Relaxed structures from a DFT study of In on Si's site in ZrSiO4 (I41/amd)

They can include metastable forms and reference structures, such as a clean host or a free molecule. Learned potentials proposed many of the starting structures, and made any amorphous part.

A periodic cell (InO64Si15Zr16, charge -3), relaxed in HSE06 with forces of up to 0.11 eV/Å left:
96
Lattice="6.6226 -6.6226 5.988 6.6226 6.6226 5.988 -6.6226 -6.6226 5.988" pbc="T T T"
O 1.196 -1.632 2.642
O -1.24 -1.707 2.663
Si -0.018 -1.684 3.731
Zr 3.251 1.728 3.739
O 3.31 -2.866 4.152
O 3.334 -0.435 4.158
O 0.025 -2.933 4.773
O -0.018 -0.49 4.83
Zr 0.032 -5.08 5.188
Si 3.334 -1.651 5.23
O -4.469 -5.062 5.629
O -2.055 -4.979 5.639
O 4.504 -4.935 5.619
O 2.088 1.598 5.64
O 4.513 1.65 5.644
O 2.099 -4.975 5.655
O 2.125 -1.679 6.302
O 4.548 -1.681 6.307
Zr 6.598 4.959 6.643
Si -3.268 -4.984 6.715
Si 3.326 -4.986 6.728
Zr 6.665 -1.772 6.738
Zr 0.028 -1.668 6.689
Si 3.3 1.607 6.714
O 6.493 -6.327 6.904
O 6.762 -3.764 6.976
O 0.001 -6.192 7.115
O 0.012 -3.778 7.12
O 6.578 0.419 7.106
O 6.611 2.841 7.151
O -3.247 -6.169 7.814
O 3.323 -6.224 7.766
O 3.33 -3.784 7.813
O -3.347 -3.746 7.767
O 3.335 0.391 7.792
O 3.301 2.818 7.801
Zr 3.306 -8.308 8.196
Zr -3.34 -8.24 8.244
Si 0.004 -4.979 8.211
Zr 3.403 -1.715 8.237
Si 6.621 1.604 8.197
In 7.251 -5.211 8.46
O 7.874 -1.49 8.547
O -1.222 -8.278 8.641
O 1.233 -8.266 8.631
O 5.496 -1.864 8.647
O -1.182 -1.688 8.564
O 1.269 -1.739 8.614
O -1.229 -4.991 9.272
O 1.216 -5.006 9.284
O 5.418 1.579 9.294
O 7.843 1.623 9.277
O 5.366 -4.994 9.474
Si 0.022 -1.72 9.649
Si 0.011 -8.288 9.697
Zr 3.315 1.615 9.708
Zr 9.944 1.66 9.727
Zr 3.415 -4.995 9.753
Si 6.757 -2.006 9.768
O 7.668 -3.441 9.888
O 3.319 -9.539 10.129
O 3.322 -7.101 10.109
O 10.141 -2.823 10.095
O 3.368 -0.478 10.114
O 3.298 -2.894 10.184
O 9.934 -0.419 10.165
O 0.011 -9.528 10.711
O -0.018 -2.921 10.748
O 0.003 -0.487 10.669
O -0.002 -7.081 10.771
O 6.773 -0.584 10.763
O 5.935 -2.769 11.093
Si 3.335 -8.307 11.185
Zr -0.011 -5.015 11.198
Zr 6.56 -4.799 11.223
Si 3.309 -1.658 11.233
Si 9.935 -1.665 11.201
Zr -0.002 -11.622 11.257
O 2.063 -4.991 11.659
O 4.49 -5.021 11.734
O 2.123 -8.273 12.244
O 4.538 -8.306 12.266
O 8.706 -1.756 12.258
O 2.054 -1.671 12.258
O 11.121 -1.688 12.3
O 4.411 -1.471 12.41
Si 3.257 -4.965 12.748
Zr 6.545 -1.659 12.706
O 6.646 -6.213 13.157
O 6.674 -3.756 13.207
O 3.294 -6.174 13.824
O 3.273 -3.732 13.8
Zr 3.289 -8.26 14.181
Si 6.641 -5.01 14.231
O 5.397 -4.984 15.271
O 7.866 -5.022 15.294

A periodic cell (InO64Si15Zr16, charge +2, net moment 1 μB), relaxed in DD-RSH-CAM with forces of up to 0.20 eV/Å left:
96
Lattice="6.6226 -6.6226 5.988 6.6226 6.6226 5.988 -6.6226 -6.6226 5.988" pbc="T T T"
O -1.2 -1.666 2.641
O 1.179 -1.604 2.623
Si -0.003 -1.65 3.739
Zr 3.425 1.564 3.909
O 3.291 -2.902 4.142
O 3.313 -0.5 4.172
O 0.01 -2.883 4.786
O -0.017 -0.479 4.852
Zr 0.031 -4.958 5.23
Si 3.261 -1.706 5.229
O 4.505 -5.056 5.596
O -2.18 -4.979 5.619
O 2.105 -4.963 5.651
O 4.611 1.617 5.715
O 2.196 1.625 5.808
O -4.744 -5.037 6
O 2.077 -1.7 6.331
O 4.474 -1.631 6.279
Zr 6.52 -1.569 6.554
Si 3.328 -4.993 6.719
Zr 0 -1.653 6.744
Zr 6.616 4.795 6.75
Si -3.3 -5.06 6.753
O 6.324 -3.599 6.784
Si 3.418 1.635 6.813
O -0.017 -6.145 7.105
O -0.023 -3.738 7.142
O 6.679 0.434 7.142
O 6.653 2.827 7.15
O -3.23 -6.221 7.848
O 3.272 -6.192 7.804
O -3.397 -3.796 7.812
O 3.357 -3.787 7.801
O 3.404 0.429 7.874
O 3.427 2.855 7.859
In 7.705 -4.037 8.055
Zr -3.303 -8.303 8.204
Zr 3.303 -8.274 8.22
O 5.875 -5.642 8.196
Si -0.004 -4.953 8.2
Zr 3.3 -1.683 8.248
Si 6.658 1.615 8.232
O -1.214 -8.212 8.555
O 1.216 -8.183 8.557
O 7.806 -1.906 8.638
O 5.391 -1.619 8.622
O -1.194 -1.589 8.695
O 1.205 -1.601 8.697
O 5.423 -5.175 9.302
O 1.208 -4.955 9.277
O -1.179 -4.939 9.305
O 5.456 1.632 9.308
O 7.86 1.632 9.297
Si 0 -8.178 9.597
O 8.03 -5.096 9.63
Zr 3.242 -4.997 9.713
Si 6.571 -1.685 9.707
Zr 3.374 1.637 9.699
Zr 9.926 1.638 9.701
Si 0.012 -1.574 9.79
O 3.299 -7.103 10.148
O 3.296 -2.877 10.127
O 9.999 -2.893 10.143
O 9.905 -0.477 10.115
O 3.266 -9.528 10.168
O 3.264 -0.437 10.18
O 0 -9.404 10.607
O -0.02 -7.009 10.723
O 6.561 -2.921 10.747
O 0.008 -2.844 10.812
O 6.662 -0.47 10.761
O -0.011 -0.407 10.946
Zr -0.082 -11.425 11.077
Si 3.287 -8.311 11.232
Zr 0.058 -4.942 11.19
Si 3.29 -1.673 11.216
Si 9.949 -1.683 11.209
Zr 6.743 -5.01 11.27
O 2.126 -4.974 11.625
O 4.551 -4.979 11.582
O 2.072 -8.307 12.303
O 4.502 -8.311 12.32
O 2.088 -1.685 12.309
O 4.513 -1.678 12.263
O 8.735 -1.706 12.269
O 11.155 -1.652 12.3
Si 3.366 -4.973 12.68
Zr 6.621 -1.647 12.659
O 6.667 -6.172 13.15
O 6.682 -3.74 13.124
O 3.335 -6.185 13.765
O 3.335 -3.777 13.768
Zr 3.388 -8.23 14.222
Si 6.677 -4.944 14.192
O 5.434 -4.943 15.236
O 7.863 -4.945 15.305

A periodic cell (InO64Si15Zr16, charge +1), relaxed in DD-RSH-CAM with forces of up to 0.14 eV/Å left:
96
Lattice="6.6226 -6.6226 5.988 6.6226 6.6226 5.988 -6.6226 -6.6226 5.988" pbc="T T T"
O -1.241 -1.754 2.718
O 1.175 -1.618 2.684
Si -0.023 -1.668 3.779
Zr 3.45 1.595 3.906
O 3.288 -2.888 4.141
O 3.331 -0.484 4.181
O 0.006 -2.895 4.833
O -0.029 -0.499 4.897
Zr 0.013 -4.962 5.238
Si 3.269 -1.691 5.236
O 2.075 -4.96 5.641
O 4.463 -5.023 5.562
O -2.203 -4.96 5.651
O 4.623 1.639 5.726
O 2.203 1.631 5.845
O -4.752 -5.041 5.963
O 2.08 -1.692 6.339
O 4.477 -1.607 6.289
Zr 6.551 -1.53 6.576
Si 3.304 -4.99 6.694
Si -3.347 -5.03 6.776
O 6.311 -3.521 6.769
Zr -0.008 -1.666 6.774
Si 3.437 1.64 6.831
Zr 6.568 4.973 6.833
O -0.01 -6.148 7.115
O 6.681 0.5 7.148
O -0.003 -3.745 7.158
O 6.646 2.912 7.173
O 6.126 -6.018 7.742
O 3.243 -6.204 7.76
O -3.483 -3.801 7.849
O 3.356 -3.788 7.78
O -3.245 -6.212 7.854
O 3.413 0.434 7.894
O 3.421 2.856 7.881
In 7.421 -4.311 8.107
Zr -3.319 -8.293 8.215
Zr 3.295 -8.289 8.229
Si 0.042 -4.958 8.217
Si 6.644 1.687 8.235
Zr 3.3 -1.673 8.252
O -1.22 -8.193 8.561
O 1.205 -8.174 8.562
O 7.787 -1.907 8.625
O 5.377 -1.6 8.632
O -1.214 -1.598 8.7
O 1.189 -1.594 8.71
O 5.517 -5.395 8.937
O 1.269 -4.953 9.275
O -1.138 -4.921 9.317
O 5.447 1.651 9.329
O 7.851 1.662 9.299
Si -0.007 -8.158 9.613
Zr 3.363 -5.026 9.631
O 8.067 -5.134 9.695
Si 6.572 -1.703 9.7
Zr 3.351 1.639 9.729
Zr 9.917 1.645 9.678
Si -0.011 -1.565 9.803
O 3.312 -7.107 10.131
O 3.308 -2.881 10.12
O 9.876 -0.475 10.115
O 3.228 -9.528 10.188
O 10.003 -2.887 10.162
O 3.252 -0.442 10.19
O -0.003 -9.393 10.604
O -0.011 -6.981 10.73
O 6.538 -2.967 10.712
O -0.001 -2.804 10.846
O 6.653 -0.497 10.775
O -0.042 -0.376 10.936
Zr -0.114 -11.424 11.121
Si 3.285 -8.301 11.234
Zr 0.104 -4.882 11.216
Si 3.271 -1.683 11.223
Si 9.93 -1.673 11.218
Zr 6.768 -5.046 11.292
O 4.59 -5.002 11.532
O 2.167 -4.97 11.604
O 4.49 -8.336 12.33
O 2.073 -8.249 12.298
O 2.077 -1.659 12.331
O 4.503 -1.684 12.266
O 8.709 -1.723 12.266
O 11.123 -1.641 12.323
Si 3.397 -4.981 12.653
Zr 6.606 -1.651 12.668
O 6.673 -3.742 13.132
O 6.667 -6.169 13.174
O 3.369 -3.778 13.744
O 3.358 -6.185 13.751
Zr 3.327 -8.268 14.222
Si 6.674 -4.936 14.214
O 5.427 -4.932 15.246
O 7.858 -4.939 15.32

A periodic cell (InO64Si15Zr16, charge -1), relaxed in DD-RSH-CAM with forces of up to 0.16 eV/Å left:
96
Lattice="6.6226 -6.6226 5.988 6.6226 6.6226 5.988 -6.6226 -6.6226 5.988" pbc="T T T"
O -1.205 -1.603 2.667
O 1.213 -1.606 2.667
Si 0.004 -1.642 3.736
Zr 3.32 1.658 3.831
O 3.318 -2.855 4.169
O 3.34 -0.446 4.169
O 0.004 -2.868 4.796
O 0.008 -0.465 4.848
Zr 0.004 -4.964 5.236
Si 3.319 -1.648 5.239
O -4.497 -4.961 5.634
O 4.504 -4.968 5.631
O -2.093 -4.964 5.681
O 2.102 -4.962 5.68
O 4.553 1.659 5.695
O 2.132 1.659 5.823
O 2.113 -1.654 6.31
O 4.524 -1.625 6.307
Zr 6.627 -1.645 6.645
Zr 6.627 4.97 6.648
Si -3.318 -4.964 6.743
Si 3.327 -4.965 6.742
Zr 0.004 -1.669 6.709
O 6.631 -6.304 6.824
O 6.619 -3.617 6.82
Si 3.371 1.659 6.808
O 0.005 -6.164 7.134
O 0.004 -3.765 7.135
O 6.627 0.454 7.171
O 6.627 2.867 7.172
O -3.353 -6.174 7.811
O 3.359 -6.174 7.811
O -3.354 -3.755 7.813
O 3.367 -3.756 7.812
O 3.386 0.443 7.867
O 3.386 2.876 7.867
Zr -3.322 -8.261 8.231
Zr 3.331 -8.261 8.233
Si 0.005 -4.964 8.224
In 6.629 -4.955 8.232
Zr 3.331 -1.665 8.233
Si 6.627 1.661 8.241
O -1.212 -8.204 8.598
O 1.221 -8.204 8.596
O -1.212 -1.724 8.598
O 1.221 -1.723 8.599
O 5.418 -1.697 8.653
O 7.836 -1.702 8.654
O -1.201 -4.964 9.295
O 1.211 -4.962 9.294
O 5.426 1.659 9.33
O 7.828 1.658 9.33
O 5.286 -4.978 9.643
O 7.97 -4.967 9.643
Si 0.005 -8.219 9.656
Si 0.004 -1.707 9.658
Si 6.627 -1.663 9.723
Zr 3.314 -4.964 9.82
Zr 3.332 1.659 9.755
Zr 9.922 1.659 9.753
O 3.316 -9.478 10.156
O 3.288 -7.067 10.158
O 3.293 -2.86 10.156
O 9.964 -2.86 10.157
O 9.938 -0.45 10.155
O 3.314 -0.449 10.157
O 0.007 -9.457 10.641
O 0.003 -0.469 10.643
O 0.005 -7.037 10.769
O 0.004 -2.889 10.77
O 6.625 -2.845 10.828
O 6.629 -0.439 10.785
Zr 0.004 -11.586 11.133
Si 3.312 -8.271 11.226
Zr 0.005 -4.962 11.228
Si 3.312 -1.657 11.227
Si 9.942 -1.656 11.226
Zr 6.627 -4.967 11.323
O 2.078 -4.963 11.683
O 4.499 -4.959 11.811
O 2.108 -8.253 12.296
O 4.518 -8.275 12.297
O 2.107 -1.678 12.295
O 4.519 -1.653 12.296
O 8.735 -1.655 12.296
O 11.146 -1.675 12.296
Zr 6.627 -1.638 12.696
Si 3.26 -4.962 12.796
O 6.627 -6.191 13.174
O 6.628 -3.737 13.174
O 3.246 -6.181 13.853
O 3.244 -3.747 13.856
Zr 3.302 -8.288 14.219
Si 6.627 -4.963 14.22
O 5.401 -4.963 15.268
O 7.854 -4.964 15.268

A periodic cell (InO64Si15Zr16, charge -2, net moment 1 μB), relaxed in DD-RSH-CAM with forces of up to 0.11 eV/Å left:
96
Lattice="6.6226 -6.6226 5.988 6.6226 6.6226 5.988 -6.6226 -6.6226 5.988" pbc="T T T"
O -1.204 -1.636 2.653
O 1.219 -1.614 2.71
Si -0.018 -1.667 3.749
Zr 3.284 1.646 3.843
O 1.357 1.06 3.867
O 3.313 -2.873 4.172
O 3.441 -0.473 4.153
O 0.002 -2.92 4.784
O -0.171 -0.564 4.921
Zr -0.004 -4.99 5.233
Si 3.315 -1.654 5.23
O 4.461 -5.009 5.584
O -4.511 -4.914 5.65
O -2.107 -4.991 5.665
O 2.083 -4.974 5.678
O 4.555 1.665 5.691
O 2.146 1.827 5.851
O 2.087 -1.632 6.276
O 4.494 -1.597 6.32
Zr 6.604 -1.648 6.615
Si 3.322 -4.964 6.728
Si -3.319 -4.95 6.75
Zr -0.021 -1.696 6.725
Zr 6.623 5.048 6.681
O 6.344 -3.586 6.78
Si 3.387 1.703 6.813
O 6.597 -6.237 6.912
O 0.001 -6.18 7.135
O -0.011 -3.779 7.141
O 6.618 0.467 7.148
O 6.634 2.884 7.172
O -3.333 -6.172 7.806
O 3.358 -6.166 7.803
O -3.22 -3.726 7.797
O 3.347 -3.739 7.778
O 3.358 0.466 7.853
O 3.436 2.897 7.895
Zr -3.316 -8.255 8.234
Zr 3.342 -8.248 8.231
Si 0.012 -4.981 8.234
Zr 3.33 -1.654 8.223
Si 6.622 1.666 8.225
In 7.05 -4.755 8.254
O -1.199 -8.221 8.578
O 1.235 -8.197 8.59
O -1.206 -1.694 8.621
O 1.222 -1.71 8.61
O 7.825 -1.69 8.616
O 5.396 -1.666 8.671
O -1.19 -4.984 9.31
O 1.232 -4.961 9.285
O 5.426 1.637 9.322
O 7.828 1.64 9.311
O 5.4 -4.95 9.52
Si 0.014 -8.215 9.641
Si 0.012 -1.687 9.678
Si 6.629 -1.69 9.707
Zr 9.916 1.65 9.731
Zr 3.435 -4.958 9.763
Zr 3.319 1.667 9.758
O 3.304 -2.856 10.147
O 9.927 -2.864 10.143
O 9.917 -0.46 10.137
O 3.327 -9.471 10.16
O 3.315 -7.063 10.153
O 3.291 -0.442 10.155
O 0.029 -9.454 10.619
O 0.011 -0.456 10.683
O 0.004 -7.036 10.753
O 0.009 -2.87 10.778
O 6.676 -2.881 10.804
O 6.641 -0.47 10.781
Zr -0.046 -11.573 11.182
Si 3.311 -8.266 11.226
Zr 0.027 -4.943 11.212
Si 3.309 -1.653 11.22
Si 9.933 -1.66 11.216
Zr 6.63 -5.045 11.297
O 2.093 -4.955 11.662
O 4.502 -4.98 11.75
O 2.092 -8.266 12.277
O 4.492 -8.285 12.324
O 2.112 -1.661 12.303
O 4.525 -1.657 12.276
O 8.74 -1.651 12.297
O 11.145 -1.667 12.276
Zr 6.634 -1.667 12.687
Si 3.272 -4.96 12.76
O 6.641 -6.191 13.178
O 6.608 -3.741 13.176
O 3.262 -6.175 13.824
O 3.272 -3.747 13.827
Zr 3.301 -8.29 14.209
Si 6.632 -4.961 14.227
O 5.401 -4.976 15.27
O 7.852 -4.956 15.278

A periodic cell (InO64Si15Zr16, charge -3), relaxed in DD-RSH-CAM with forces of up to 0.29 eV/Å left:
96
Lattice="6.6226 -6.6226 5.988 6.6226 6.6226 5.988 -6.6226 -6.6226 5.988" pbc="T T T"
O 1.195 -1.642 2.647
O -1.23 -1.696 2.663
Si -0.014 -1.687 3.73
Zr 3.277 1.721 3.751
O 3.316 -2.865 4.157
O 3.335 -0.449 4.157
O 0.022 -2.93 4.771
O -0.014 -0.508 4.833
Zr 0.033 -5.075 5.19
Si 3.334 -1.655 5.23
O -4.459 -5.049 5.625
O -2.059 -4.984 5.639
O 4.498 -4.949 5.621
O 2.098 1.615 5.641
O 4.514 1.644 5.649
O 2.108 -4.98 5.658
O 2.132 -1.68 6.299
O 4.538 -1.678 6.308
Zr 6.6 4.964 6.635
Si -3.266 -4.989 6.712
Si 3.329 -4.989 6.73
Zr 6.662 -1.77 6.737
Zr 0.024 -1.666 6.685
Si 3.303 1.612 6.713
O 6.53 -6.327 6.887
O 6.746 -3.759 6.957
O -0.001 -6.181 7.114
O 0.016 -3.784 7.118
O 6.587 0.428 7.11
O 6.612 2.834 7.151
O -3.246 -6.168 7.808
O 3.33 -6.218 7.769
O -3.341 -3.763 7.769
O 3.337 -3.789 7.809
O 3.332 0.403 7.791
O 3.307 2.813 7.802
Zr 3.31 -8.304 8.192
Zr -3.34 -8.246 8.243
Si 0.007 -4.976 8.209
Zr 3.4 -1.717 8.236
Si 6.622 1.608 8.198
In 7.229 -5.182 8.444
O 7.869 -1.51 8.54
O -1.212 -8.265 8.639
O 1.229 -8.258 8.632
O -1.178 -1.697 8.562
O 1.26 -1.74 8.609
O 5.499 -1.863 8.651
O -1.216 -4.991 9.269
O 1.209 -5.005 9.282
O 5.425 1.582 9.294
O 7.834 1.624 9.281
O 5.367 -4.992 9.495
Si 0.02 -1.725 9.643
Si 0.013 -8.28 9.695
Zr 3.319 1.616 9.709
Zr 9.943 1.653 9.73
Zr 3.416 -4.991 9.76
Si 6.753 -2.008 9.767
O 7.632 -3.447 9.871
O 3.321 -9.529 10.126
O 3.323 -7.107 10.115
O 10.113 -2.824 10.098
O 3.361 -0.483 10.118
O 3.301 -2.884 10.182
O 9.932 -0.432 10.162
O 0.01 -9.514 10.702
O -0.015 -2.916 10.743
O 0.002 -0.499 10.659
O 0.003 -7.082 10.771
O 6.776 -0.594 10.762
O 5.953 -2.758 11.107
Si 3.335 -8.309 11.185
Zr -0.012 -5.012 11.199
Zr 6.552 -4.777 11.242
Si 3.304 -1.658 11.233
Si 9.935 -1.667 11.202
Zr -0.002 -11.622 11.256
O 2.069 -4.991 11.663
O 4.476 -5.005 11.743
O 2.128 -8.282 12.242
O 4.527 -8.308 12.266
O 2.055 -1.674 12.254
O 8.717 -1.749 12.262
O 11.12 -1.686 12.293
O 4.399 -1.492 12.409
Zr 6.543 -1.65 12.708
Si 3.254 -4.966 12.755
O 6.643 -6.207 13.163
O 6.667 -3.759 13.216
O 3.287 -6.172 13.825
O 3.266 -3.747 13.812
Zr 3.286 -8.267 14.181
Si 6.639 -5.01 14.232
O 5.406 -4.988 15.277
O 7.856 -5.018 15.295

A periodic cell (InO64Si15Zr16, charge +3), relaxed in HSE06 with forces of up to 0.29 eV/Å left:
96
Lattice="6.6226 -6.6226 5.988 6.6226 6.6226 5.988 -6.6226 -6.6226 5.988" pbc="T T T"
O -1.208 -1.605 2.618
O 1.19 -1.602 2.621
Si -0.011 -1.629 3.726
Zr 3.427 1.542 3.894
O 3.282 -2.932 4.151
O 3.331 -0.513 4.18
O -0.011 -2.868 4.781
O -0.034 -0.441 4.82
Zr 0.022 -4.958 5.234
Si 3.269 -1.729 5.236
O 4.479 -5.099 5.56
O -2.162 -5.019 5.583
O 2.075 -4.99 5.638
O 4.619 1.608 5.707
O 2.179 1.616 5.753
O -4.757 -4.982 6.062
O 2.069 -1.694 6.322
O 4.495 -1.688 6.301
Si -3.251 -5.085 6.746
Si 3.299 -5.014 6.707
Zr -0.002 -1.649 6.715
Zr 6.493 -1.455 6.669
Si 3.401 1.629 6.785
Zr 6.616 4.819 6.76
O -0.02 -6.182 7.132
O 6.088 -4.059 7.109
O -0.038 -3.744 7.132
O 6.692 0.464 7.144
O 6.652 2.852 7.134
O 3.265 -6.212 7.808
O -3.237 -3.787 7.793
O 3.301 -3.78 7.766
O 3.389 0.41 7.847
O 3.404 2.857 7.835
O -3.189 -6.242 7.852
O 5.738 -5.235 7.934
In 7.911 -3.883 7.984
Zr -3.297 -8.325 8.223
Zr 3.286 -8.288 8.232
Si 0.002 -4.964 8.201
Zr 3.266 -1.697 8.241
Si 6.656 1.664 8.237
O -1.215 -8.329 8.647
O 7.779 -1.846 8.608
O 5.389 -1.59 8.614
O 1.211 -8.304 8.66
O -1.187 -1.585 8.693
O 1.214 -1.606 8.684
O 5.395 -4.859 9.2
O -1.172 -4.95 9.32
O 1.22 -4.954 9.279
O 5.441 1.653 9.291
O 7.863 1.655 9.291
O 8.012 -5.105 9.508
Si -0.008 -8.291 9.719
Zr 3.268 -4.993 9.699
Si 6.554 -1.659 9.736
Zr 3.379 1.633 9.664
Zr 9.914 1.632 9.687
Si 0.026 -1.599 9.78
O 3.302 -2.871 10.12
O 9.95 -2.898 10.127
O 9.888 -0.474 10.11
O 3.278 -9.552 10.176
O 3.271 -7.105 10.162
O 3.254 -0.424 10.183
O -0.02 -7.045 10.78
O 0.015 -2.856 10.808
O 6.588 -2.892 10.771
O 6.654 -0.435 10.77
O -0.027 -9.473 10.862
O 0.008 -0.417 10.937
Zr -0.106 -11.561 11.037
Si 3.267 -8.327 11.242
Zr 6.741 -4.992 11.197
Zr 0.066 -4.937 11.164
Si 3.296 -1.67 11.224
Si 9.929 -1.688 11.214
O 4.576 -4.979 11.549
O 2.126 -4.971 11.618
O 2.04 -8.391 12.338
O 4.501 -8.286 12.316
O 2.083 -1.671 12.314
O 4.528 -1.676 12.282
O 8.719 -1.69 12.298
O 11.16 -1.652 12.283
Si 3.383 -4.969 12.658
Zr 6.621 -1.668 12.715
O 6.675 -6.194 13.121
O 6.692 -3.753 13.106
O 3.333 -6.192 13.746
O 3.349 -3.776 13.758
Zr 3.44 -8.204 14.235
Si 6.685 -4.966 14.164
O 5.433 -4.967 15.22
O 7.858 -4.96 15.314

A periodic cell (InO64Si15Zr16, net moment 1 μB), relaxed in HSE06 with forces of up to 0.11 eV/Å left:
96
Lattice="6.6226 -6.6226 5.988 6.6226 6.6226 5.988 -6.6226 -6.6226 5.988" pbc="T T T"
O -1.205 -1.621 2.656
O 1.211 -1.629 2.663
Si 0 -1.643 3.745
Zr 3.334 1.633 3.837
O 3.33 -2.889 4.18
O 3.334 -0.464 4.169
O -0.005 -2.885 4.798
O -0.006 -0.483 4.877
Zr -0.002 -4.959 5.249
Si 3.309 -1.669 5.246
O -4.569 -5.025 5.686
O -2.121 -4.962 5.678
O 2.108 -4.963 5.679
O 4.542 -5.041 5.657
O 4.569 1.647 5.698
O 2.128 1.642 5.814
O 2.099 -1.679 6.326
O 4.525 -1.609 6.305
Zr 6.618 -1.567 6.605
O 6.553 -3.562 6.714
Zr -0.002 -1.675 6.733
Zr 6.623 4.886 6.706
Si -3.339 -4.987 6.757
Si 3.334 -4.984 6.751
Si 3.373 1.648 6.806
O 6.635 -6.196 7.022
O -0.002 -6.168 7.122
O -0.002 -3.753 7.142
O 6.628 0.454 7.177
O 6.624 2.868 7.18
O -3.332 -6.202 7.822
O 3.34 -6.197 7.82
O -3.402 -3.767 7.824
O 3.394 -3.761 7.812
O 3.388 0.428 7.872
O 3.395 2.875 7.862
Zr -3.315 -8.275 8.24
Zr 3.318 -8.271 8.239
Si 0.006 -4.967 8.221
Zr 3.315 -1.674 8.238
In 6.678 -4.523 8.331
Si 6.622 1.654 8.258
O -1.222 -8.186 8.576
O 1.226 -8.178 8.575
O 7.825 -1.76 8.636
O -1.221 -1.685 8.643
O 1.217 -1.683 8.64
O 5.405 -1.721 8.647
O -1.205 -4.959 9.295
O 1.219 -4.96 9.292
O 5.413 1.652 9.338
O 7.83 1.655 9.338
Si 0.003 -8.196 9.625
O 5.301 -5.053 9.6
O 7.976 -5.091 9.631
Si -0.001 -1.659 9.709
Si 6.618 -1.665 9.719
Zr 9.913 1.641 9.749
Zr 3.319 -4.985 9.809
Zr 3.327 1.644 9.752
O 3.292 -9.509 10.167
O 3.297 -7.084 10.159
O 3.274 -2.88 10.16
O 9.974 -2.884 10.164
O 9.919 -0.458 10.151
O 3.308 -0.45 10.161
O 0.011 -9.455 10.584
O 0 -7.016 10.751
O 0.001 -2.878 10.797
O 6.624 -2.887 10.793
O -0.001 -0.445 10.764
O 6.629 -0.442 10.782
Zr -0.013 -11.526 11.089
Si 3.31 -8.291 11.234
Zr 0.009 -4.95 11.205
Si 3.297 -1.666 11.228
Si 9.947 -1.667 11.228
Zr 6.624 -5.016 11.318
O 2.065 -4.973 11.678
O 4.503 -4.988 11.788
O 4.516 -8.304 12.319
O 2.089 -8.248 12.292
O 2.079 -1.653 12.305
O 4.515 -1.678 12.291
O 8.733 -1.678 12.294
O 11.168 -1.647 12.301
Zr 6.624 -1.647 12.683
Si 3.259 -4.977 12.786
O 6.622 -6.201 13.178
O 6.624 -3.732 13.159
O 3.24 -3.752 13.845
O 3.234 -6.199 13.851
Zr 3.305 -8.3 14.226
Si 6.624 -4.958 14.21
O 5.388 -4.967 15.259
O 7.856 -4.966 15.264

A periodic cell (InO64Si15Zr16, charge +3), relaxed in DD-RSH-CAM with forces of up to 0.49 eV/Å left:
96
Lattice="6.6226 -6.6226 5.988 6.6226 6.6226 5.988 -6.6226 -6.6226 5.988" pbc="T T T"
O -1.199 -1.619 2.614
O 1.183 -1.619 2.616
Si -0.009 -1.631 3.722
Zr 3.43 1.54 3.903
O 3.285 -2.922 4.152
O 3.332 -0.516 4.181
O -0.008 -2.861 4.779
O -0.029 -0.446 4.812
Zr 0.024 -4.962 5.235
Si 3.273 -1.725 5.235
O 4.476 -5.086 5.565
O -2.188 -5.021 5.591
O 2.082 -4.993 5.641
O 4.613 1.607 5.708
O 2.193 1.616 5.76
O -4.769 -4.969 6.09
O 2.079 -1.692 6.32
O 4.491 -1.682 6.3
Si 3.299 -5.011 6.708
Zr 0.002 -1.65 6.706
Zr 6.489 -1.452 6.661
Zr 6.617 4.789 6.75
Si -3.263 -5.081 6.758
Si 3.406 1.63 6.789
O -0.023 -6.175 7.129
O 6.11 -4.045 7.116
O -0.037 -3.753 7.132
O 6.682 0.462 7.145
O 6.653 2.832 7.133
O 3.279 -6.201 7.81
O -3.264 -3.794 7.805
O 3.296 -3.785 7.766
O 3.405 2.849 7.84
O -3.201 -6.234 7.857
O 3.395 0.42 7.851
O 5.74 -5.197 7.954
In 7.908 -3.888 7.996
Zr -3.295 -8.322 8.219
Zr 3.289 -8.285 8.231
Si 0.001 -4.965 8.2
Zr 3.267 -1.697 8.244
Si 6.657 1.654 8.237
O -1.207 -8.322 8.642
O 7.766 -1.866 8.604
O 5.392 -1.593 8.614
O 1.206 -8.298 8.653
O -1.181 -1.591 8.687
O 1.209 -1.609 8.682
O 5.388 -4.825 9.193
O -1.165 -4.957 9.32
O 1.212 -4.958 9.277
O 7.858 1.648 9.29
O 5.451 1.651 9.295
O 8.027 -5.075 9.534
Si -0.006 -8.287 9.711
Zr 3.266 -4.989 9.699
Si 6.553 -1.667 9.732
Zr 3.389 1.633 9.661
Zr 9.908 1.636 9.69
Si 0.026 -1.605 9.773
O 3.296 -2.862 10.121
O 9.951 -2.89 10.131
O 9.898 -0.479 10.109
O 3.279 -9.547 10.174
O 3.273 -7.115 10.161
O 3.254 -0.43 10.181
O -0.029 -9.466 10.846
O -0.021 -7.053 10.776
O 0.017 -2.857 10.799
O 6.588 -2.885 10.775
O 6.648 -0.446 10.764
O 0.002 -0.424 10.923
Zr -0.11 -11.555 11.031
Si 3.268 -8.331 11.241
Zr 6.747 -4.992 11.2
Zr 0.067 -4.942 11.16
Si 3.295 -1.667 11.223
Si 9.93 -1.685 11.214
O 2.131 -4.975 11.619
O 4.565 -4.981 11.554
O 2.049 -8.391 12.335
O 4.493 -8.286 12.317
O 2.089 -1.678 12.31
O 4.518 -1.675 12.282
O 8.728 -1.685 12.298
O 11.154 -1.661 12.281
Si 3.378 -4.972 12.661
Zr 6.621 -1.672 12.708
O 6.674 -6.188 13.12
O 6.692 -3.763 13.107
O 3.339 -6.187 13.75
O 3.35 -3.784 13.759
Zr 3.446 -8.204 14.235
Si 6.682 -4.969 14.163
O 5.441 -4.967 15.223
O 7.849 -4.962 15.311
